| Compound | Space group | System | Functional | Remark | Result | measured |
|---|---|---|---|---|---|---|
| H3KV | Pm-3m, cubic | - | r²SCAN | - | magnetic moment 0.00 μB/atom | - |
| Al3Co | Pm-3m, cubic | under uniaxial strain of +1.5% in the [111] direction | r²SCAN | - | volume 13.4 Å³/atom | - |
| As2S6SnTl2 | P-3, trigonal | - | rev-vdW-DF2 | - | volume 26.2 Å³/atom | volume = 25.17 Å³/atom (diffraction) |
| BaCuO4Sn | I4mm, tetragonal | pressure: 10 GPa | GGA-PBEsol | doubtful | density of states within about 0.2 eV of the Fermi level 0.140 states/eV per atom | - |
| rock-salt strontium monotelluride | Fm-3m, cubic | -1.2% biaxial strain parallel to (111) | GW (G0W0 from PBE) | - | theoretical smallest direct gap 3.458 eV | unstrained SrTe (Fm-3m): smallest direct gap = 3.6 eV (optical spectroscopy) |
| BGaNP | P3m1, trigonal | - | DFT-LDA | - | volume 12.8 Å³/atom | - |
| GeO2 (germanium(IV) oxide) | I-4m2, tetragonal | - | HSEsol | - | theoretical band gap 5.50 eV | GeO2 (rutile, P42/mnm): band gap = 4.68 eV (10 K, optical absorption) |
| Hf2NbO8Zr | P-4m2, tetragonal | - | r²SCAN | doubtful | density of states within about 0.4 eV of the Fermi level 0.257 states/eV per atom | - |
| BaSc2SnO6 | R32 | - | vdW-DF-C09 | doubtful: it includes the strain energy of another functional's geometry | formation energy -3.05 eV/atom | - |
| NbRh4Ti | F-43m, cubic | constrained to the TiNbCo4 lattice | GGA-PBEsol | - | mean distance to the nearest neighbour 2.463 Å; mean distance from the Rh site to its 6 nearest neighbours 2.332 Å | - |
| CN2Ta3 | Amm2, orthorhombic | +0.5% biaxial strain parallel to (010) | GGA-PBEsol | - | volume 11.6 Å³/atom | - |
| cubic lead hafnium oxide | Pm-3m, cubic | - | DFT-LDA | - | theoretical band gap 2.39 eV | PbHfO3 (perovskite, Pbam): band gap = 3.4 eV (optical measurement) |
| MgO | Fm-3m | at 10 GPa | PET-OMAD-S+D3(BJ) (machine-learned potential) | - | volume 8.6 Å³/atom | MgO (Fm-3m) at ambient pressure: volume = 9.35 Å³/atom (300 K, diffraction) |
| TiSTe | - | sheet, -0.75% uniaxial strain in its plane, at right angles to a shortest lattice vector | GGA-PBEsol | - | transverse strain in the plane 0.103 % | - |
| MoNi2Si2Ti | Pmc2_1, orthorhombic | - | GGA-PBEsol | - | volume 12.6 Å³/atom | - |
| CoGeIr5Si2 | Pm, monoclinic | - | GGA-PBE | - | density of states within about 0.2 eV of the Fermi level 0.764 states/eV per atom; spin polarisation near the Fermi level 1.07 %; largest spin moment on one atom 0.908 μB | - |
| CCrNZr | R3m, rhombohedral | -1% biaxial strain parallel to (0001) | r²SCAN+rVV10 | not the ground state | density of states within about 0.2 eV of the Fermi level 0.269 states/eV per atom; mean Fermi velocity 3.974 10⁵ m/s; spin polarisation near the Fermi level 54.71 %; largest spin moment on one atom 2.732 μB | - |
| B7InN8 | Amm2, orthorhombic | pressure: 2 GPa | rev-vdW-DF2 | - | longest distance from N to its first shell of neighbours 1.567 Å; change in volume -4.764 % | - |
| Ba3VMnO8 | R3m | - | SevenNet-0 (machine-learned potential) | without LO-TO splitting | highest zone-center phonon 802 cm-1 | - |
| MoS6Sn2 | R-3, rhombohedral | - | DFT-LDA | doubtful: the reference from which the result counts may be unsound | formation energy -0.60 eV/atom | - |
| MgTe | Fm-3m | +0.5% biaxial strain in the (001) plane | GGA-PBEsol | - | volume 25.9 Å³/atom | unstrained MgTe (P63mc): volume = 33.00 Å³/atom (diffraction) |
| tetragonal perovskite barium metatitanate | - | - | GGA-PBEsol | - | volume 12.8 Å³/atom | volume = 12.81 Å³/atom (298 K, diffraction) |
| GePd6Si2 | P-6, hexagonal | +3% biaxial strain parallel to (0001) | PBE+D2 | doubtful: the k-mesh, or the interpolation on it, may be too coarse | density of states within about 0.2 eV of the Fermi level 0.227 states/eV per atom | - |
| HfTiO4 | Pc | -1.5% biaxial strain in the (010) plane, other dimensions held | GGA-PBEsol | - | energy relative to the unstrained cell 9.256 meV/atom; mean in-plane stress, positive in tension -9.119 GPa | - |
| ordered PtSe0.5Te1.5 | P-1, triclinic | - | WC | doubtful: it includes the strain energy of another functional's geometry | formation energy -0.41 eV/atom | - |
| SiO2 (silicon(IV) oxide) | Ima2, orthorhombic | +2.25% biaxial strain parallel to (100) | GGA-PBEsol | - | lattice constant a 9.654 Å; lattice constant b 8.763 Å; lattice constant c 5.238 Å; density 1.801 g/cm³; mean distance to the nearest neighbour 1.614 Å; shortest distance from O to its first shell of neighbours 1.607 Å | unstrained SiO2 (α-tridymite): density = 2.27 g/cm³ (298 K) |
| delta-titanium(III) nitride | - | - | DFT-LDA | - | volume 9.1 Å³/atom | volume = 9.51 Å³/atom (diffraction) |
| AgGdPb | P6_3/mmc, hexagonal | constrained to the GdCuPb lattice | GGA-PBEsol | doubtful | density of states within about 0.2 eV of the Fermi level 0.361 states/eV per atom; spin polarisation near the Fermi level -7.52 % | - |
| Sr2AlNbO6 (strontium aluminum niobate) | P4/mmm, tetragonal | under uniaxial strain of -0.75% in the [100] direction | r²SCAN | - | energy relative to the unstrained cell 0.693 meV/atom; uniaxial stress, positive in tension -2.424 GPa | - |
| D03 Cu3Sn | - | - | r²SCAN+D3(BJ) | - | volume 13.7 Å³/atom | Cu3Sn (Cmcm): volume = 14.27 Å³/atom (293 K, diffraction) |
| GeSSe | P3m1 | - | PBE+D3(BJ) | - | volume 20.8 Å³/atom | - |
| Nb3AsP2 | Cm | Cm order with 50% unlike pairs | GGA-PBEsol | - | volume 16.1 Å³/atom | - |